We ran rVV10 on Hf3Pt2SSe9 (P3m1, No. 156) (+0.5% uniaxial strain along [1-100]) and found that its atomic volume is 24.3 Å3/atom.
When HfCuSi2 (P4/nmm, No. 129) (+1.2% biaxial strain in the (001) plane) is calculated with r2SCAN, the DOS within ~0.2 eV of EF is 0.393 states/eV per atom, the strain energy per atom is 3.326 meV/atom and the direction-averaged in-plane stress σip (positive for tension) is 2.817 GPa.
When Pb4GeSn3 (P2, No. 3) is calculated with PBEsol, the heat of formation is 0.21 eV per atom.
We ran PBEsol0+SOC on Mg3Cd3Se5Te (P3m1) and found that its theoretical smallest valence-to-conduction band gap at the same k-point is 1.665 eV.
When wurtzite magnesium telluride is calculated with mBEEF, the atomic volume is 33.8 Å3/atom. Measurements on it find a volume of 33.00 Å³/atom (diffraction).
We ran HSE06 on Ga2Al2As3P (R3m, No. 160) and found that its theoretical energy band gap is 1.96 eV.
When zirconium monotelluride (ZrTe) (P-6m2, No. 187) (+0.75% uniaxial strain along [11-20]) is calculated with WC, the atomic volume is 23.9 Å3/atom. When unstrained ZrTe (P-6m2) is measured, the volume is 23.63 Å³/atom (diffraction).
When Pb5Se4Te (R-3m) is calculated with HISS+SOC, the theoretical energy band gap is 0.23 eV.
When K2CaI4 (C2/m) is calculated with PBEsol, the static dielectric constant κ is 7.1.
We ran PBEsol+DMFT on Pd2Co3In3 (P-62m, No. 189) and found that its largest long-lived d-shell local moment in the paramagnetic state is 1.332 μ_B, its largest instantaneous d-electron local moment is 1.745 μ_B and its m*/m_band is 4.736.
We ran PET-OMAD-S (machine-learned potential) on YZnIn5 (P4/mmm, No. 123) and found that its bulk modulus K is 56 GPa.
When Sr2ScNbO6 (Fm-3m, No. 225) is calculated with MACE-MPA-0 (machine-learned potential), the heat of formation is -3.22 eV per atom.
When La2SbAs (R-3m, No. 166) is calculated with PET-OMAD-S (machine-learned potential), the C44 is 50.13 GPa, the ν_VRH is 0.322, the aggregate compressional wave velocity VP is 3.965 km/s, the transverse acoustic velocity vT in polycrystalline form is 2.032 km/s and the Debye temperature from elastic wave velocities is 214.7 K.
We ran PET-OMAD-S (machine-learned potential) on Hf4GeC2P (P-6m2) and found that its bulk modulus K is 163 GPa.
We ran MACE-MPA-0 (machine-learned potential) on epsilon-Cu3Sn (Pmmn, No. 59) (-1.2% biaxial strain in the (010) plane) and found that its atomic volume is 14.3 Å3/atom. Measurements on unstrained Cu3Sn (Pmmn) find a volume of 14.05 Å³/atom (diffraction).
We ran r2SCAN on CuSbSiTe4 (I-4, No. 82) and found that its ρ_calc is 5.123 g/cm3, its mean nearest-neighbour distance is 2.607 angstrom, its cell length a is 6.583 angstrom, its c-axis lattice parameter is 10.83 angstrom and its average Sb-site bond length (4 nearest neighbors) is 3.018 angstrom.